Nb (niobium), (001) in-plane biaxial strain of -1% by PBEsol → volume 17.3 Å³/atom [lab value: unstrained Nb (Im-3m): volume = 17.98 Å³/atom (diffraction)]
monoclinic ordered Ge0.25Si0.75O2 (space group No. 12) by LDA → calculated smallest direct gap 4.026 eV
trigonal ordered MoSe1.5Te0.5 (space group No. 156) by PBE+D3(BJ) → lattice constant a 3.331 Å, lattice constant c 12.96 Å, density 7.416 g/cm³, mean distance to the nearest neighbour 2.562 Å, shortest distance from Se to its first shell of neighbours 2.528 Å, longest distance from Se to its first shell of neighbours 2.540 Å
ZrFeH2 (space group Cmmm), on the lattice of TiFeH2 by PBEsol → calculated band gap 0.00 eV
SiGe5N8 (space group Pm), +1.6% biaxial strain in the (001) plane by LAK → calculated smallest direct gap 3.181 eV
orthorhombic AlB2N3 (space group No. 42), 1.5 GPa by HSE06@PBE → calculated smallest direct gap 3.632 eV
rock-salt thallium(I) chloride (space group No. 225) by PBE → calculated smallest direct gap 2.553 eV [lab value: TlCl (CsCl structure, Pm-3m): smallest direct gap = 3.41 eV (4.2 K, X6+ to X6-)]
L12 NbRu3, (001) in-plane biaxial strain of -2.4% by PBEsol → lowest optical phonon at the zone centre (negative if imaginary) 146.1 cm⁻¹
wurtzite silicon carbide by PBE → formation energy -0.27 eV/atom [lab value: SiC (phase not stated): formation enthalpy = -65 kJ/mol (298 K)]
rhombohedral ScGaO3 (space group No. 155), fixed ScAlO3 cell by r²SCAN+rVV10 → calculated smallest direct gap 4.927 eV
tetragonal EuBi3 (space group No. 123), (001) in-plane biaxial strain of +0.75% by r2SCAN → volume 31.3 Å³/atom
tetragonal CuMnP (space group No. 129), +1.2% [100] uniaxial strain by WC → magnetic moment 0.00 μB/atom